Formula & Space group & System & experiment & Theory & Remark & Result \\
\hline
Cu5Zn6 & Immm & - & - & PET-OMAD-S (machine-learned potential) & without LO-TO splitting & highest phonon wavenumber at q = 0 (without LO–TO splitting) 241 cm⁻¹ \\
ordered ZnSe$_{0.2}$Te$_{0.8}$(100) slab & I$\bar{4}$m2, tetragonal & 6.4-Å-thick slab & - & HSE & - & ionization potential 5.8 eV \\
double perovskite Sr$_2$LuBiO$_6$ & - & - & - & r²SCAN & - & calculated smallest valence-to-conduction band gap at the same k-point 2.711 eV \\
Ta$_8$Pd(100) slab & I4/mmm, tetragonal & 4.8-Å-thick slab & - & DFT-LDA & - & calculated band gap E$_g$ 0.0 eV \\
C & Fd-3m & - & bulk modulus 444 GPa (diamond, 295 K) & PET-OMAD-S (machine-learned potential) & - & bulk modulus K 424 GPa \\
TaWMo$_2$ & - & thin (010)-oriented layer, approximately 9 Å thick, indexed in the ordered unit cell, with Ru on the outermost Mo sites & - & rMS-RPBEl & - & E$_{vac}$ − E$_F$ 4.4 eV \\
rh-indium sesquioxide & - & - & volume 12.61 Å³/atom (diffraction) & HSE & - & V/N 13 A^3/atom \\
strontium zirconium oxide (SrZrO$_3$) & C2/m, monoclinic & neutral vacancy on the Sr sublattice, simulation box of 40 atoms & - & AM05 & - & calculated largest gap near E$_F$ 3.794 eV; calculated energy gap between occupied and unoccupied states 0.029 eV \\
Au$_6$Ag$_2$In(001) slab & C2/m, monoclinic & 8.2-Å-thick slab & - & GGA-PBEsol & doubtful & E$_{vac}$ − E$_F$ 5.0 eV \\
Cs$_2$ZnF$_5$ & P4/mmm, tetragonal & neutral vacancy on the Cs sublattice, 32-atom supercell, referenced to the pure elements & - & GGA-PBEsol & - & E$_{form}$ 6.4 eV \\
scheelite-type sodium rhenate(VII) & - & - & formation enthalpy -249.4 kcal/mol (298 K) & MACE-MPA-0 (machine-learned potential) & - & formation enthalpy -2.0 eV/atom \\
LaScZrPt$_2$ & F222, orthorhombic & - & - & MS-B86bl & - & V/N 23 A^3/atom \\
tetragonal dimagnesium titanate & - & Au at the Mg position (4-fold site), site fraction 1/8 & - & GGA-PBEsol & doubtful: the moment doesn't fit the electron count, so bands are partly filled on this k-mesh & M$_{tot}$ per cell 0.874 μ_B; maximum spin magnetic moment on a single atom 0.365 μ_B \\
TaIrCo(10$\bar{1}$0) slab & P6$_3$/mmc, hexagonal & 3.7-Å-thick slab & - & vdW-DF-cx & doubtful: it includes the strain energy of another functional's geometry & surface energy γ 2.9 J/m^2 \\
AlB$_6$N$_4$P$_3$ & R3m, rhombohedral & - & - & PET-OMat-S (machine-learned potential) & - & formation enthalpy -0.5 eV/atom \\
CaAl$_2$Se$_4$ & - & thin (100)-oriented layer, approximately 7 Å thick, indexed in the ordered unit cell, with S on the outermost Se sites & - & TASK & - & electron affinity χ 1.9 eV \\
Ir$_3$Rh(0001) slab & P6$_3$/mmc, hexagonal & 11.0-Å-thick slab & - & GGA-PBEsol & - & density of states N(E) averaged over approximately E$_F$ ± 0.2 eV 1.345 states/eV per atom \\
In2SeS & Pmn21 & - & - & HSE12 & - & calculated band gap E$_g$ 2.4 eV \\
InPd$_4$Sb$_3$ & - & thin (010)-oriented layer, approximately 11 Å thick, indexed in the ordered unit cell, with P on the outermost Sb sites & - & GGA-PBEsol & - & density of states N(E) averaged over approximately E$_F$ ± 0.2 eV 0.421 states/eV per atom \\
Sc6Ag5Cu & Immm & neutral O interstitial, 24-atom cell, from the pure elements & - & HSE & doubtful: it includes the strain energy of another functional's geometry & E$_{form}$ -4.3 eV \\
germanium monophosphide (GeP) & R$\bar{3}$m, rhombohedral & free-standing 2D crystal, thickness of 4 layers & - & optB86b-vdW & - & ionization potential 5.0 eV \\
BaIrPtS5O & P1 & - & - & GGA-PBEsol & - & magnetic moment 0.1 μB per atom \\
Ba$_3$In$_5$ & P6$_3$/mmc, hexagonal & - & - & HISS & - & density of states N(E) averaged over approximately E$_F$ ± 0.4 eV 0.393 states/eV per atom \\
ordered Zr$_{0.5}$Ti$_{0.5}$Te$_2$ & P2/m, monoclinic & - & - & TM & - & density of states N(E) averaged over approximately E$_F$ ± 0.4 eV 0.433 states/eV per atom \\